Computed values

Formula & Symmetry & System & Functional & Remark & Electron affinity [eV] & experiment \\
\hline
scrutinyite-type SnO$_{2}$ & - & (100) surface, d$_{slab}$ = 7.2 Å & PBE+rVV10L & - & 6.76 & SnO2 (P42/mnm): electron affinity = 4.9 eV \\
BaSeS$_{3}$ & P2$_{1}$/m, #11 & (001) surface, d$_{slab}$ = 13.6 Å & PBEsol+D3(BJ) & - & 3.91 & - \\
GeSi$_{3}$ & R3m, #160 & (11-20) surface, 3.9 Å thick hydrogen-passivated film & r2SCAN+rVV10 & - & 2.80 & - \\
Ga$_{2}$PAs & P3m1, #156 & (11-20) surface, d$_{slab}$ = 7.8 Å & revPBE & - & 3.55 & - \\
berndtite (SnS$_{2}$) & P-3m1, #164 & 2D form, 2 ML & PBE+D3(BJ) & - & 5.26 & SnS2 (P-3m1): electron affinity = 4.16 eV (single crystal, 300 K, slight surface contamination, possible band bending, XPS and IPES) \\
SiS$_{2}$ & - & (110)-oriented slab, about 14 Å thick, with tellurium in place of the outermost sulfur & HSE06 & - & 3.89 & - \\
BiSbSTe$_{2}$ & R3m, #160 & 2D form, 1 monolayer & PBE+D3 & doubtful & 4.03 & - \\
Mg$_{2}$CdZnS$_{4}$ & R-3m, #166 & (11-20) surface, d$_{slab}$ = 3.7 Å & LAK & - & 3.48 & - \\
SiGeO$_{4}$ & Cmmm, #65 & (100) surface, d$_{slab}$ = 12.3 Å & PBE & - & 5.60 & - \\
chalcopyrite CuAlTe$_{2}$ & - & (110) surface, d$_{slab}$ = 8.5 Å & PBE+D3(BJ) & - & 4.14 & - \\
wurtzite GaP & P63mc & (11-20) surface, 3.8 Å film & RPBE+D3 & - & 3.67 & GaP (F-43m): electron affinity = 3.61 eV \\
zinc blende HgSe & F-43m, #216 & (110) surface, d$_{slab}$ = 11.1 Å & PBE+D3(BJ) & - & 5.00 & - \\
HfO$_{2}$ & P4$_{2}$/nmc, #137 & (100) surface, d$_{slab}$ = 8.8 Å & LDA & - & 2.14 & HfO2 (phase not stated): electron affinity = 2.7 eV \\
Ga$_{5}$PAs$_{4}$ & R3m, #160 & (11-20) surface, d$_{slab}$ = 8.1 Å & HSE06+D3(BJ) & - & 3.72 & - \\
K$_{4}$ZnPAs & R3m, #160 & (11-20) surface, d$_{slab}$ = 5.6 Å & PBEsol & - & 1.51 & - \\
Sc$_{2}$AlN$_{3}$ & - & (10-10)-oriented slab, slab thickness ca. 8 Å, Miller indices {211} referred to the underlying cubic lattice & RPBE & - & 2.96 & - \\
P-Cu$_{2}$WS$_{4}$ & - & 2D form, 2 ML & vdW-DF-cx & - & 4.26 & - \\
alpha-GeSe & Pnma & sheet, 1 layer & LDA & - & 3.70 & GeSe (Pnma): electron affinity = 4.27 eV (ionisation energy less the band gap) \\
InGa$_{2}$P$_{3}$ & P3m1, #156 & (11-20) surface, d$_{slab}$ = 7.9 Å & HSE06@PBE & - & 3.82 & - \\
In$_{2}$SeS & P-3m1, #164 & 2D form, 2 ML & r2SCAN & - & 4.62 & - \\
cubic SnTe & - & (001) surface, d$_{slab}$ = 9.4 Å & r2SCAN & - & 3.84 & SnTe (Fm-3m): electron affinity = 4.2 eV (8e+20 carriers per cm³, from Al-Al2O3-SnTe junction, tunnelling) \\
demicheleite-(I) (BiSI) & Pnma & (010) surface, 8.3 Å film & PBEsol & - & 4.12 & BiSI (Pnma): electron affinity = 4.3 eV (film, nanostructure, UPS ionisation energy minus optical gap) \\
In$_{3}$GaSe$_{3}$S & - & 2D form & PBEsol & doubtful & 4.49 & - \\
SnSSe & C2/m, #12 & 2D form, 1 monolayer & HSE06@PBE & - & 4.99 & - \\